DFT results

## orthorhombic Cu2CoSnS4 (Fmm2)
PBEsol results
maximum local spin moment: 1.806 μ_B

## tetragonal BaPbTi2O6 (P4/mmm)
LDA (VWN) results
calculated bandgap: 1.77 eV

## w-BN
LDA results
calculated bandgap: 4.95 eV
expt.: BN (hexagonal, P63/mmc): band gap = 6.0 eV

## cubic KAs2 (Fd-3m)
MACE-MPA-0 (machine-learned potential) results
G_VRH: 19.34 GPa
VRH Young's modulus: 51.56 GPa
elastic modulus C11: 77.05 GPa
elastic modulus C12: 38.78 GPa
elastic modulus C44: 19.47 GPa
VRH Poisson's ratio: 0.333

## monoclinic NaLi3Ni4O8 (C2/m)
PBE+U results
net magnetization: 0.25 μB per atom

## ScGa2AlN4 (P3m1), at 4 GPa
WC results
atomic volume: 11.8 Å3/atom

## ilmenite-type MnGeO3, pressurized to 15 GPa
HSE06 results
calculated minimum vertical band gap: 3.922 eV
maximum local spin moment: 4.533 μ_B
expt.: MnGeO3 (R-3) at ambient pressure: ordered moment = 4.6 μB (for Mn, 4.2 K, time-of-flight neutron powder diffraction)

## tetragonal La2FeAlO6 (P4/mmm)
r2SCAN+rVV10 results
remark: doubtful: it includes the strain energy of another functional's geometry
E_form: -3.22 eV atom⁻¹

## orthorhombic Ca2Rh3Co2B4 (Fmmm)
PBE results
maximum local spin moment: 0.000 μ_B

## tetragonal LiMg14BiO16 (P4/mmm), -1% (001) biaxial strain
PBEsol results
strain along the (001) plane normal: 0.665 %

## orthorhombic PtAgPb (Imma), shear strain of +1.5% between the [010] and [100] directions
LDA results
average nearest-neighbor distance: 2.797 Å
shortest Pb–X distance (X in the first shell): 3.004 Å
d_max from Pb to its first coordination shell: 3.452 Å

## hexagonal TaNbC2 (P-6m2), shear strain of +4.5% between the [11-20] and [1-100] directions
r²SCAN results
density of electronic states g(E) within roughly 0.2 eV on either side of the Fermi level: 0.761 states/eV per atom
Fermi-surface average of vF: 3.566 10⁵ m/s

## trigonal Na2LiClBr2 (P3m1), -2% (0001) biaxial strain
PBEsol results
calculated minimum vertical band gap: 4.067 eV

## orthorhombic Se (Pmma), -3% (001) biaxial strain
r2SCAN+D4 results
density of electronic states g(E) within roughly 0.2 eV on either side of the Fermi level: 0.380 states/eV per atom
Fermi-surface average of vF: 10.83 10⁵ m/s

## monoclinic Sr2HfRuO6 (C2/m), -0.5% (100) biaxial strain
PBE results
calculated bandgap: 0.00 eV

## rhombohedral CdHgSeTe (R3m)
PBEsol results
atomic volume: 31.4 Å3/atom